Simulation summary

Task: estimate the DFT-LDA result for a nanosheet of Bi1 I6 Y1 (space group R3) (2 monolayers).
Answer: cleavage energy Ecl 0.13 J m-2

Task: estimate the DFT (PBE) result for the (11-20) facet of Cd1 Pb1 S1 Se1 (space group P3m1) (8.1 Å slab).
Answer: electron affinity χ 3.96 eV

Q: What does LAK give for Ga_Si in As1 Ni1 Si1 (space group F-43m) (1 out of 8)?
A: The electronic density of states near the Fermi level (within about 0.4 eV) is 0.482 states/eV per atom.

Task: estimate the WC result for the (11-20) facet of β-potassium bismuth sulfide (8.3 Å slab).
Answer: electron affinity χ 2.47 eV

Task: estimate the DFT (PBE) result for the (010) surface of Pt2Mo-type VNi2 (space group Immm) (8.8 Å film).
Answer: work function φ 4.54 eV

Q: What does DFT (PBE) give for Ge2 Si2 Ti1 Zr1 (space group C2)?
A: The electronic density of states near the Fermi level (within about 0.4 eV) is 0.355 states/eV per atom.

Q: What does DFT-LDA give for Cu1 Zn1 (space group R-3m)?
A: The mean atomic volume is 11.9 Å³/atom.
Experiment gives Cu1 Zn1 (Pm-3m) a volume of 12.77 Å³/atom (diffraction).

Q: What does RPBE give for Si substituting for Ga (site 2 of 3) in Ga3AlO6 (space group Cm) (1 in 9)?
A: The computed width of the largest electronic gap close to EF is 2.489 eV and the computed energy gap between occupied and unoccupied states is 0.000 eV.
When Al0.5Ga1.5O3 (alloy, monoclinic beta, C2/m) is measured, the band gap is 5.15 eV (film, XPS energy loss onset).

Task: estimate the optB86b-vdW result for ordered InSe0.5S0.5 (space group Pmn21).
Answer: conduction-band effective mass 0.23 m_0

Q: What does PET-OMat-S (machine-learned potential) give for Zr_La in La1 N1 O2 Ti1 (space group I212121) (1 out of 6)?
A: The energy of substitution is 1.31 eV.

Task: estimate the DFT (PBEsol) result for V_Mo[0] in Mo2GaC MAX phase (supercell size: 32 atoms).
Answer: electronic density of states near the Fermi level (within about 0.4 eV) 0.532 states/eV per atom

Task: estimate the DFT (PBEsol) result for the (11-20) surface of NbMoB4 (space group P6/mmm) (6.2 Å film).
Answer: avg. NN distance rNN 1.944 Å, vertical distance between the film's topmost and bottommost nuclei 4.637 Å and minimum distance between any two atoms 1.713 Å